Simulation summary

DFT-PBE predicts that bcc Ti has a mean atomic volume of 17.2 Å³ per atom. Experiment gives Ti (Im-3m) a volume of 17.68 Å³/atom (298 K, diffraction).